formula  space group  system  method  remark  result  experiment
La2Ni4Ge3P  P4mm, #99  -  PBE  -  maximum spin magnetic moment on a single atom 0.000 μB  -
CaFeBO4  Ccc2, #37  -  r2SCAN  -  maximum spin magnetic moment on a single atom 3.940 μB  -
LiMnF3  P213  -  PW91  not the ground state  maximum spin magnetic moment on a single atom 4.465 μB  -
FeVO4-II  -  sheared by +1.5% between the [001] and [010] axes  RPBE  not the ground state  maximum spin magnetic moment on a single atom 3.985 μB  unstrained FeVO4 (P-1): ordered moment 4.51 μB (for Fe, the largest of three sites, along the ellipse's major axis, at 2 K, by neutron diffraction)
Mn2IrC2  Cmcm  -  PBE  -  maximum spin magnetic moment on a single atom 2.880 μB  -
BeMnPCl  Cm  -  rev-vdW-DF2  -  maximum spin magnetic moment on a single atom 3.907 μB  -
CrF3  R-3c, #167  (0001)-plane biaxial strain: +3.6%  r2SCAN  -  maximum spin magnetic moment on a single atom 2.859 μB; strain energy 3.150 meV per atom; mean in-plane stress σ_∥ (positive = tensile) 1.723 GPa  unstrained CrF3 (R-3c): ordered moment 3 μB (for Cr, 4.2 K)
Ba2TiRuO6  Fm-3m  -  HSE06  -  maximum spin magnetic moment on a single atom 1.191 μB  -
La3TiO6  Pm  -  HSE06  -  maximum spin magnetic moment on a single atom 0.735 μB  -
NaBa2Ni3O6  Fmmm, #69  -  r2SCAN  -  maximum spin magnetic moment on a single atom 0.520 μB  -
MnGeS2  Pmmm  -  PBEsol  -  maximum spin magnetic moment on a single atom 4.093 μB  -
Na6VMn2F18  P-3m1, #164  -  r2SCAN  -  maximum spin magnetic moment on a single atom 2.820 μB  -